Calculated properties

We ran MS-PBEl on cesium tantalum hydride (CsTaH6) (R-3) and found that its formation energy per atom is 0.45 eV/atom. We ran r2SCAN on Rb2CuTlF6 (Fm-3m) and found that its density of states within about 0.2 eV of the Fermi energy is 0.341 states/eV per atom, its spin polarization around the Fermi energy is -63.98 % and its maximum local spin moment is 0.547 μ_B. When NiPtCu6 (P4/mmm) is calculated with MS-B86bl, the density of states within about 0.2 eV of the Fermi energy is 0.548 states/eV per atom. We ran r2SCAN on hafnium zirconium titanium nitride (HfZrTi2N4) (R3m) (pressure: 3 GPa) and found that its mean atomic volume is 10.6 A^3/atom. We ran r2SCAN on CsRb4CuSb2 (R-3m) (+1.5% shear strain between [0001] and [1-100]) and found that its strain energy Es is 0.046 meV per atom and its τ_shear is 0.024 GPa. When hafnium manganese phosphide (HfMn2P2) (I4/mmm) is calculated with SevenNet-l3i5 (machine-learned potential) (remark: doubtful: it relaxed to a cell whose proportions differ from the given one's by over 8%), the bulk modulus B0 is 222 GPa. We ran r2SCAN on Zr3GeO8 (I-42m) (pressure: 1.5 GPa) and found that its calculated E_gap is 4.59 eV. We ran PBEsol+SOC on neodymium oxide (Nd2O3) (P-3m1) and found that its maximum local spin moment is 2.787 μ_B and its largest magnitude of the atomic orbital moment μL is 1.877 μ_B. Experiment gives Nd2O3 (P-3m1) an ordered moment of 1.87 μB (trigonal A-type, ceramic, for Nd, 0.28 K, neutron powder diffraction). When ZrPd2In intermetallic (P4/mmm) is calculated with r2SCAN, the formation energy per atom is -0.65 eV/atom. We ran HSE06 on Pb2Hf7O16 (R-3) and found that its mean atomic volume is 12.5 A^3/atom. We ran vdW-DF-cx on ZnCu4In (F-43m) (remark: doubtful: it includes the strain energy of another functional's geometry) and found that its formation energy per atom is -0.02 eV/atom. When Li2MnSiO4 (Pmn21) is calculated with PBE+U, the magnetic moment is 0.00 Bohr magnetons per atom. When copper bismuth oxide (CuBiO2) (P2_1/m) is calculated with r2SCAN+rVV10, the mean atomic volume is 15.7 A^3/atom. We ran HSE12s on barium chromium copper fluoride (Ba4CrCuF12) (C2/m) and found that its magnetic moment is 0.17 Bohr magnetons per atom. When Rh4NiCu5 (P3m1) (-1% biaxial strain in the (0001) plane) is calculated with HSE06, the magnetic moment is 0.21 Bohr magnetons per atom. We ran r2SCAN on barium strontium lead sulfide (BaSrPb2S4) (P2/m) and found that its formation energy per atom is -1.54 eV/atom. We ran PBEsol on FeCo6Ga3 intermetallic (P2_1/m) (remark: without LO-TO splitting) and found that its highest-frequency Γ mode without LO–TO splitting is 296 cm⁻¹. When magnesium zirconium tin oxide (Mg2ZrSnO6) (R3) is calculated with AM05, the formation energy per atom is -2.57 eV/atom. When Ru4Si3Ge (R3) (uniaxial strain ∥ [1-100]: -2.4%) is calculated with HSE06, the calculated smallest direct gap is 0.785 eV, the strain energy Es is 8.056 meV per atom and the uniaxial tensile stress (negative in compression) is -8.321 GPa. When LaScPtFeZn4 (Amm2) is calculated with PET-OMat-S (machine-learned potential), the GH is 20.68 GPa, the Hill Young's modulus EH is 56.40 GPa, the isotropic Poisson ratio (VRH) is 0.363, the vL (polycrystal) is 3.513 km s⁻¹, the transverse acoustic velocity vT in polycrystalline form is 1.627 km s⁻¹ and the Debye temperature derived from elastic moduli is 206.3 K. We ran SevenNet-0 (machine-learned potential) on CeLaCd3Pb3 intermetallic (P-4m2) ((100) biaxial strain, ε = +2.4%) and found that its mean atomic volume is 28.5 A^3/atom. When hafnium cobalt germanide (HfCoGe) (Pnma) (+1.5% uniaxial deformation along [010], cell otherwise fixed) is calculated with r2SCAN, the average nearest-neighbor distance ⟨dNN⟩ is 2.504 Å, the smallest first-neighbour distance of hafnium is 2.728 Å and the first-shell Hf bond distance (max.) is 3.500 Å. When lead sulfide (PbS) (R3m) is calculated with r2SCAN+rVV10, the directionally averaged hole effective mass (harmonic mean) is 0.613 mₑ. As measured, PbS (Fm-3m) has a hole mass of 0.1 m_e. When silver indium telluride (AgInTe2) (I-42d) ((100) biaxial strain, ε = -0.5%) is calculated with HSE06, the unit cell dimension c is 12.77 Å, the mass per unit volume is 5.823 g cm⁻³, the average nearest-neighbor distance ⟨dNN⟩ is 2.807 Å, the smallest first-neighbour distance of tellurium is 2.806 Å, the first-shell Te bond distance (max.) is 2.810 Å and the (100) out-of-plane strain is 0.647 %. As measured, unstrained AgInTe2 (chalcopyrite, I-42d) has a = 6.43, c = 12.64 Å (polycrystal, X-ray powder diffraction) and a density of 6.08 g/cm³.